DFT results

formula	space group	case	measured	functional	remark	result
Cd₄HgSe₂Te₃(010) slab	No. 160	6.7 Å thick film	-	PET-OMat-S (machine-learned potential)	-	surface energy σ 0.20 J m⁻²
Mo-Ir-Rh compound Mo₂Ir₃Rh₃	No. 187	neutral Mo vacancy (site 2 of 2), relative to the pure elements, supercell of 24 atoms	-	HSE	doubtful: it includes the strain energy of another functional's geometry	E_f 2.67 eV
Tl₅Te₂Br	No. 140	neutral Te-on-Br antisite, relative to the pure elements, supercell of 32 atoms	-	r²SCAN	-	E_f 1.63 eV
InAl₄P₅ (indium aluminum phosphide)	No. 82	-	-	HSE	-	theoretical electronic band gap 2.35 eV
lanthanum(III) tungstate	No. 15	-	a = 7.871, b = 11.828, c = 11.643 Å (powder XRD, on the paper's own axes)	r²SCAN	-	lattice parameter along the a axis 7.902 Å; lattice parameter b 11.84 Å; lattice constant c 11.71 Å; ∠(a, c) of the conventional cell 109.4 degrees
ScZrSnC	P-6m2	(11-20) surface, 8.3 Å film	-	HSE	-	theoretical electronic band gap 0.00 eV
Zr-Ag-Al compound ZrAgAl	-	(100) film, ~11 Å thick	-	GGA-PBEsol	-	lattice parameter along the a axis 3.041 Å; lattice parameter b 11.53 Å; average distance from each atom to its closest neighbor 2.739 Å; height difference Δz between the highest and lowest atoms 8.999 Å
La₇YO₁₂ (lanthanum yttrium oxide)	No. 6	-	-	HSE	-	volume 15.4 Å^3/atom
Nb-Mo-Al compound NbMo₂Al₈	-	(100) film, ~14 Å thick, indexed on the ordered crystal's axes, outermost Al replaced by Ti	-	HISS	-	WF 3.56 eV
Ni-In-Sn compound Ni₁₅In₄Sn	No. 123	-	-	HSE	-	density of states within about 0.4 eV of the Fermi energy 0.288 states/eV per atom; spin polarisation near the Fermi level -6.87 %; highest spin magnetic moment among all atomic sites 0.639 μB
Li₂BaAs₂ (lithium barium arsenide)	No. 139	(100) surface, 13.5 Å thick film	-	TM	-	EA 2.45 eV
Na₂PtSe₂ (sodium platinum selenide)	No. 36	-	-	HISS	-	theoretical electronic band gap 2.28 eV
H4NI	P4/nmm	-	-	rVV10	-	directionally averaged hole effective mass (harmonic mean) 1.267 m₀
Ta5Mo	P-3m1	V substituting for Mo, 1 in 6	-	HISS	-	density of states within about 0.4 eV of the Fermi energy 0.863 states/eV per atom
V₃Te₂Se₄	No. 8	-	-	rev-vdW-DF2	-	volume 21.2 Å^3/atom
Mg-Ti-Pt compound Mg₄TiPt₅	No. 123	(110) surface, 4.1 Å thick film	-	GGA-PBEsol	-	density of states within about 0.2 eV of the Fermi energy 0.573 states/eV per atom
BaHfAs₂ (barium hafnium arsenide)	No. 166	neutral Hf-on-Ba antisite, relative to the pure elements, supercell of 28 atoms	-	MACE-MPA-0 (machine-learned potential)	-	E_f 1.85 eV
Ti-Pd compound Ti₃Pd₅	No. 72	neutral Ti vacancy (next to 10 Pd and 2 Ti), in the palladium-rich limit, using a cell of 32 atoms	-	GGA-PBEsol	doubtful: it relaxed to a cell whose proportions differ from the given one's by over 8%	E_f 0.97 eV
MgZn₅S₅Se	No. 156	Te-on-Se substitution, substituted fraction x = 1/4	-	PBEsol+D3(BJ)	doubtful: it includes the strain energy of another functional's geometry	ΔE_sub 1.06 eV
Rh-Ga-Al compound Rh₄GaAl₃	No. 123	Au-on-Rh substitution, substituted fraction x = 1/16	-	LDA	-	density of states within about 0.4 eV of the Fermi energy 0.458 states/eV per atom
Ca-Mg-Cu compound CaMg₂Cu₂	No. 2	-	-	HSE	-	theoretical electronic band gap 0.00 eV
Au4Al3	I4/mmm	-	-	optB86b-vdW	-	density of states within about 0.2 eV of the Fermi energy 0.149 states/eV per atom
dilithium oxide(010) slab	No. 62	6.2 Å thick film	-	HSE12s	-	ionization potential (IP) 4.94 eV
TeSe₂	No. 166	sheet, layer count 1	-	PBEsol+D3(BJ)	-	theoretical electronic band gap 0.41 eV